Simulation summary

With revPBE+D3, we obtain for C15 ZrZn2 (Fd-3m) a length of lattice vector a of 7.246 Å. In the lab, ZrZn2 (Fd-3m) shows a = 7.394 Å (MgCu2 type (C15)).

With r2SCANh, we obtain for CeCo3B2 (P6/mmm) a Debye temperature θ$_D$ of 570 K. As measured, it has a Debye temperature of 505 K (calorimetric, T^3 term of low-temperature specific heat).

With PET-MAD, harmonic, on a structure that the potential relaxed and DFT didn't, we obtain for cubic calcium fluoride (remark: without LO-TO splitting) a highest optical phonon frequency at Γ of 317 cm^-1. In the lab, it shows a highest zone-centre phonon of 320 cm⁻¹ (fluorite, Raman spectroscopy).

With r2SCAN meta-GGA, we obtain for α-beryllium chloride an E$_{form}$ of -1.64 eV per atom. Experiment gives it a formation enthalpy of -494 kJ/mol (SiS2 type).

Calculations on NbI$_5$ (niobium pentaiodide) (No. 2) (after r2SCAN+rVV10 structural relaxation) with G0W0 from r2SCAN yield a calculated energy band gap of 1.66 eV. In experiments on NbI5 (phase not stated), the band gap is 1.0 eV.

Calculations on bütschliite K$_2$Ca(CO$_3$)$_2$ with vdW-DF3-opt2 yield a cell volume per atom of 13.5 Å^3/atom. Experimentally, it has a volume of 13.80 Å³/atom (diffraction).

With r2SCAN+D4, we obtain for BaSm2Ti4O12 (Pm) a cell volume per atom of 12.1 Å^3/atom.

With DFT (PBE), we obtain for AuI (gold(I) iodide) (No. 138) a calculated energy band gap of 2.16 eV.

With revPBE+D3, we obtain for cubic strontium titanate a shear modulus of a randomly oriented polycrystal of 115 GPa, an effective isotropic Young modulus Y of 282 GPa, a Poisson's ratio of a randomly oriented polycrystal of 0.230, a stiffness matrix element C11 of 331 GPa, a stiffness matrix element C12 of 95.7 GPa and a stiffness matrix element C13 of 95.7 GPa. As measured, it has a shear modulus of 117 GPa (cubic perovskite), a Young's modulus of 285 GPa, a Poisson's ratio of 0.23, a C11 of 316 GPa (cubic, single crystal, 298 K, adiabatic) and a C12 of 105 GPa (cubic).

With BLYP, we obtain for C49 zirconium disilicide a length of lattice vector a of 3.756 Å, a unit cell dimension b of 15.310 Å and a lattice constant c of 3.710 Å. As measured, ZrSi2 (Cmcm) has a = 3.698, b = 14.761, c = 3.665 Å (X-ray powder diffraction, on the paper's own axes).

Calculations on CoB (cobalt monoboride) (No. 62) with DFT-LDA yield a length of lattice vector a of 5.031 Å, a unit cell dimension b of 3.029 Å and a lattice constant c of 3.849 Å. Measurements on it find a = 5.25, b = 3.042, c = 3.956 Å (powder X-ray diffraction, on the paper's own axes).

With PBE+D3, we obtain for cubic Laves phase GdFe$_2$ a length of lattice vector a of 7.167 Å. When it is measured, a = 7.389 Å (MgCu2 type, X-ray diffraction).

With r2SCAN+D4, we obtain for KTiO(AsO4) (Pna21) a low-frequency dielectric constant of 19.0. Experiment gives it a static permittivity of 18.

Calculations on ScOs2 (P63/mmc) with AM05 yield an E$_{form}$ of -0.32 eV per atom.

Calculations on Magnéli phase violet tungsten oxide with DFT (PBE) yield a W spin moment of 0.00 Bohr magnetons.

Calculations on cubic Ba2CoWO6 (Fm-3m, cubic) with RPBE (remark: of the electrons alone, at long wavelengths) yield a refractive index n of 2.57 and a linear birefringence of 0.000.